With r2SCAN, we obtain for Y$_{2}$AuPd$_{3}$ in P4mm (uniaxially strained by +1.5% along [100]) a volume of 20 Å^3/atom. With SevenNet-l3i5 (machine-learned potential), we obtain for Au$_{2}$Ag$_{3}$ in R$\bar{3}$m a volume of 18 Å^3/atom. With PBEsol, we obtain for FeCoPtNi in Pmmm (-1% equibiaxial strain in (001)) a volume of 12 Å^3/atom. Calculations on Cu4Hf2Se5S in Pm with PBEsol yield a volume of 20 Å^3/atom. With PBEsol, we obtain for ScInSi$_{2}$O$_{7}$ in Imma a volume of 9 Å^3/atom. With PET-OMAD-S (machine-learned potential), we obtain for Hg$_{2}$Be$_{2}$SeTe$_{3}$ in P3m1 (+0.8% equibiaxial strain in (10$\bar{1}$0)) a volume of 27 Å^3/atom. With r2SCAN, we obtain for Ti$_{5}$Mo$_{4}$Ni in P4/mmm a volume of 15 Å^3/atom. With SCAN+rVV10, we obtain for Hf$_{3}$Ti$_{2}$Se$_{7}$Te$_{3}$ in P3m1 a volume of 26 Å^3/atom. Calculations on Ti$_{6}$RuTeSe in P$\bar{6}$2m with r2SCAN yield a volume of 17 Å^3/atom. With PBEsol, we obtain for W$_{2}$Pd$_{3}$Pt$_{3}$ in C222 a volume of 15 Å^3/atom. Measurements on unstrained Ba2MnP2O8 (P21/c) find a volume of 14.89 Å³/atom (diffraction). Calculations on Ba$_{2}$MnP$_{2}$O$_{8}$ in C2/m (+1.6% equibiaxial strain in (001)) with CHGNet 0.3.0 (machine-learned potential) yield a volume of 17 Å^3/atom. Calculations on Fe$_{7}$SnAl$_{4}$ in P$\bar{3}$m1 with PBEsol yield a volume of 12 Å^3/atom.